Simulation summary

In the lab, unstrained LiPN2 (I-42d) shows a = 4.575, c = 7.118 Å (quoted from Schnick and Luecke). tetragonal LiPN2 [I-42d, tetragonal] (under biaxial strain of -1.5% in the (001) plane) was studied in PBE, where its lattice constant a equals 4.492 Å, its lattice constant c equals 7.443 Å, its density equals 2.916 g/cm³, its mean distance to the nearest neighbour equals 1.756 Å, its shortest distance from P to its first shell of neighbours equals 1.651 Å and its longest distance from P to its first shell of neighbours equals 1.651 Å.
Within LDA, orthorhombic strontium hafnium titanium oxide (Sr2HfTiO6) [Amm2, orthorhombic] is found to have a lattice constant a of 7.858 Å, a lattice constant b of 5.644 Å, a lattice constant c of 5.681 Å, a density of 6.559 g/cm³ and a mean distance to the nearest neighbour of 2.059 Å.
Within r2SCAN, orthorhombic scandium indium nitride (Sc5InN6) [Cmmm, orthorhombic] is found to have a lattice constant a of 4.537 Å, a lattice constant b of 13.63 Å, a lattice constant c of 4.536 Å, a density of 5.017 g/cm³, a mean distance to the nearest neighbour of 2.241 Å and a shortest distance from In to its first shell of neighbours of 2.268 Å.
Within PBEsol, tetragonal strontium mercury chromium sulfide (Sr2HgCrS4) [P4/mmm, tetragonal] is found to have a lattice constant a of 4.530 Å, a lattice constant c of 10.42 Å, a density of 4.317 g/cm³, a mean distance to the nearest neighbour of 2.480 Å, a shortest distance from Cr to its first shell of neighbours of 2.265 Å and a longest distance from Cr to its first shell of neighbours of 2.265 Å.
ZrRuCo5Ge6 [Cmm2] was studied in PBEsol, where its lattice constant a equals 4.975 Å, its lattice constant b equals 8.903 Å, its lattice constant c equals 7.715 Å, its density equals 8.967 g/cm³ and its mean distance to the nearest neighbour equals 2.426 Å.
Within PBE+D3(BJ), tetragonal Ga2Ca3O5Cl2 [I4/mmm, tetragonal] (under uniaxial strain of +1% in the [110] direction) is found to have a lattice constant a of 3.846 Å, a lattice constant c of 23.03 Å, a density of 4.002 g/cm³, a mean distance to the nearest neighbour of 2.221 Å, a shortest distance from Ca to its first shell of neighbours of 2.404 Å and a longest distance from Ca to its first shell of neighbours of 2.893 Å.
In the lab, AlSb (F-43m) shows a density of 4.26 g/cm³ (300 K). wurtzite aluminum antimonide was studied in PBE, where its lattice constant a equals 4.394 Å, its lattice constant c equals 7.233 Å, its density equals 4.084 g/cm³, its mean distance to the nearest neighbour equals 2.695 Å, its shortest distance from Sb to its first shell of neighbours equals 2.695 Å and its longest distance from Sb to its first shell of neighbours equals 2.706 Å.
YInAl2O6 [R32] (-1% biaxial strain in the (0001) plane) was studied in PBE, where its lattice constant a equals 5.215 Å, its lattice constant c equals 12.95 Å, its density equals 5.776 g/cm³, its mean distance to the nearest neighbour equals 1.951 Å, its shortest distance from In to its first shell of neighbours equals 2.111 Å and its longest distance from In to its first shell of neighbours equals 2.111 Å.
Within PBE, orthorhombic intermetallic Pt3Cu [Pmmm, orthorhombic] (at a pressure of 7.5 GPa) is found to have a lattice constant a of 2.740 Å, a lattice constant b of 3.862 Å, a lattice constant c of 5.439 Å, a density of 18.72 g/cm³, a mean distance to the nearest neighbour of 2.682 Å and a shortest distance from Cu to its first shell of neighbours of 2.713 Å.
Within PBE, trigonal Nb2BiSbS4 [P-3m1, trigonal] (under biaxial strain of -0.5% in the (0001) plane) is found to have a lattice constant a of 3.369 Å, a lattice constant c of 17.45 Å, a density of 6.242 g/cm³, a mean distance to the nearest neighbour of 2.567 Å, a shortest distance from Sb to its first shell of neighbours of 2.773 Å and a longest distance from Sb to its first shell of neighbours of 2.773 Å.
cubic manganese cobalt carbide (Mn3Co20C6) [Fm-3m, cubic] was studied in PBE, where its lattice constant a equals 10.33 Å.
trigonal copper indium oxide (CuInO2) [P3m1, trigonal] was studied in PBE, where its lattice constant a equals 3.477 Å, its lattice constant c equals 5.497 Å, its density equals 6.072 g/cm³, its mean distance to the nearest neighbour equals 2.086 Å, its shortest distance from Cu to its first shell of neighbours equals 2.035 Å and its longest distance from Cu to its first shell of neighbours equals 2.275 Å.
When Cs2O (R-3m) at ambient pressure is measured, a = 4.256, c = 18.99 Å (X-ray powder diffraction). When Cs2O (anti-CdCl2 type, R-3m) at ambient pressure is measured, the density is 4.71 g/cm³ (powder, calculated from measured lattice constants, X-ray density). Within r2SCAN, anti-CdCl2-type caesium oxide (at a pressure of 2 GPa) is found to have a lattice constant a of 4.093 Å, a lattice constant c of 18.77 Å, a density of 5.157 g/cm³, a mean distance to the nearest neighbour of 2.808 Å, a shortest distance from Cs to its first shell of neighbours of 2.808 Å and a longest distance from Cs to its first shell of neighbours of 2.808 Å.
In the lab, MgF2 (sellaite, P42/mnm) shows a density of 3.15 g/cm³ (given as specific gravity). Within PBEsol, cubic magnesium fluoride (MgF2) [Pa-3, cubic] is found to have a lattice constant a of 4.940 Å, a density of 3.432 g/cm³, a mean distance to the nearest neighbour of 2.018 Å, a shortest distance from Mg to its first shell of neighbours of 2.018 Å and a longest distance from Mg to its first shell of neighbours of 2.018 Å.
Within PBE, orthorhombic vanadium niobium oxide (VNbO4) [Pmmm, orthorhombic] (opposite spins on successive (001) layers) is found to have a lattice constant a of 2.961 Å, a lattice constant b of 6.693 Å, a lattice constant c of 6.776 Å, a density of 5.139 g/cm³ and a mean distance to the nearest neighbour of 1.990 Å.
Within PBE, trigonal Mo2Ti4CN [P-3m1, trigonal] (at a pressure of 2 GPa) is found to have a lattice constant a of 2.927 Å, a lattice constant c of 14.26 Å, a density of 6.424 g/cm³, a mean distance to the nearest neighbour of 2.282 Å, a shortest distance from N to its first shell of neighbours of 2.075 Å and a longest distance from N to its first shell of neighbours of 2.075 Å.
orthorhombic intermetallic Ti2TaNbAl12 [Pmmm, orthorhombic] (under uniaxial strain of -2% in the [100] direction) was studied in r2SCAN, where its lattice constant a equals 3.747 Å, its lattice constant b equals 7.707 Å, its lattice constant c equals 8.589 Å, its density equals 4.642 g/cm³, its mean distance to the nearest neighbour equals 2.686 Å and its shortest distance from Al to its first shell of neighbours equals 2.684 Å.
As measured, AuZn (Pm-3m) has a = 3.152 Å (CsCl type (B2)). Within PBEsol, B2 AuZn [Pm-3m] is found to have a lattice constant a of 3.134 Å, a density of 14.15 g/cm³ and a mean distance to the nearest neighbour of 2.714 Å.
When unstrained Li2O (CaF2 type, Fm-3m) is measured, the density is 2.013 g/cm³. When unstrained Li2O (antifluorite, Fm-3m) is measured, a = 4.619 Å. antifluorite lithia (under biaxial strain of -2% in the (111) plane) was studied in r2SCAN, where its lattice constant a equals 4.526 Å, its density equals 2.142 g/cm³, its mean distance to the nearest neighbour equals 1.948 Å, its shortest distance from O to its first shell of neighbours equals 1.948 Å, its longest distance from O to its first shell of neighbours equals 1.996 Å and its strain normal to the (111) plane equals 1.481 %.
Within PBEsol, tetragonal yttrium gallium aluminum nitride (YGaAl2N4) [P-42m, tetragonal] (under uniaxial strain of +1% in the [001] direction) is found to have a lattice constant a of 4.582 Å, a lattice constant c of 4.725 Å, a density of 4.495 g/cm³, a mean distance to the nearest neighbour of 1.971 Å, a shortest distance from Ga to its first shell of neighbours of 2.002 Å and a longest distance from Ga to its first shell of neighbours of 2.002 Å.
Within PBE, hexagonal intermetallic LaAgCu [P-6m2, hexagonal] is found to have a lattice constant a of 4.580 Å, a lattice constant c of 3.836 Å, a density of 7.395 g/cm³, a mean distance to the nearest neighbour of 2.852 Å, a shortest distance from Ag to its first shell of neighbours of 2.644 Å and a longest distance from Ag to its first shell of neighbours of 2.644 Å.
monoclinic ruthenium palladium germanide (RuPdGe2) [P21, monoclinic] (under biaxial strain of +1.2% in the (001) plane) was studied in PBE, where its lattice constant a equals 4.950 Å, its lattice constant b equals 5.003 Å, its lattice constant c equals 4.920 Å, its density equals 9.617 g/cm³, its mean distance to the nearest neighbour equals 2.510 Å and its shortest distance from Pd to its first shell of neighbours equals 2.540 Å.
tetragonal hafnium zirconium selenide (HfZrSe4) [I-4m2, tetragonal] (under uniaxial strain of +3% in the [001] direction) was studied in PBEsol, where its lattice constant a equals 5.262 Å, its lattice constant c equals 11.25 Å, its density equals 6.244 g/cm³, its mean distance to the nearest neighbour equals 2.634 Å, its shortest distance from Zr to its first shell of neighbours equals 2.637 Å and its longest distance from Zr to its first shell of neighbours equals 2.668 Å.
A two-dimensional (2D) nanosheet of W2S3Se was studied in r2SCAN, where its lattice constant a equals 3.216 Å, its lattice constant b equals 11.12 Å, its mean distance to the nearest neighbour equals 2.427 Å and its height between the outermost atoms equals 3.482 Å.
rhombohedral Al2Ga2Sb3As [R3m, rhombohedral] (under biaxial strain of -0.5% in the (11-20) plane) was studied in PBE, where its lattice constant a equals 4.322 Å, its lattice constant c equals 41.80 Å, its density equals 4.649 g/cm³, its mean distance to the nearest neighbour equals 2.606 Å, its shortest distance from Ga to its first shell of neighbours equals 2.492 Å and its longest distance from Ga to its first shell of neighbours equals 2.670 Å.
Within PBE, hexagonal W3NaO9 [P6/mmm, hexagonal] is found to have a lattice constant a of 7.454 Å, a lattice constant c of 3.845 Å, a density of 6.448 g/cm³ and a mean distance to the nearest neighbour of 1.988 Å.
FeNiB2 [Pmc21] (-2.25% uniaxial strain along [100]) was studied in PBE, where its lattice constant a equals 2.983 Å, its lattice constant b equals 3.957 Å, its lattice constant c equals 5.321 Å, its density equals 7.199 g/cm³, its mean distance to the nearest neighbour equals 1.953 Å and its shortest distance from Ni to its first shell of neighbours equals 2.107 Å.
Ta3Si5 [P4/mmm] (at 15 GPa) was studied in r2SCAN, where its lattice constant a equals 3.901 Å, its lattice constant c equals 7.269 Å, its density equals 10.26 g/cm³, its mean distance to the nearest neighbour equals 2.653 Å, its shortest distance from Ta to its first shell of neighbours equals 2.640 Å and its longest distance from Ta to its first shell of neighbours equals 2.758 Å.
Within PBE, cubic hafnium vanadium iron silicide (Hf6V8Fe8Si7) [Fm-3m, cubic] is found to have a lattice constant a of 11.81 Å.
Within PBE, orthorhombic indium gallium nitride (InGaN2) [Pmc21, orthorhombic] (under uniaxial strain of -1.5% in the [001] direction) is found to have a lattice constant a of 3.390 Å, a lattice constant b of 5.931 Å, a lattice constant c of 5.426 Å, a density of 6.471 g/cm³, a mean distance to the nearest neighbour of 2.017 Å and a shortest distance from In to its first shell of neighbours of 2.146 Å.
orthorhombic europium rhenium boride (Eu3ReB7) [Cmcm, orthorhombic] was studied in PBE+U, where its lattice constant a equals 3.508 Å, its lattice constant b equals 16.66 Å and its lattice constant c equals 9.692 Å.
FeRhPtAl [Pmmm] (at 3 GPa) was studied in PBEsol, where its lattice constant a equals 3.369 Å, its lattice constant b equals 3.977 Å, its lattice constant c equals 3.978 Å, its density equals 11.86 g/cm³, its mean distance to the nearest neighbour equals 2.606 Å and its shortest distance from Rh to its first shell of neighbours equals 2.606 Å.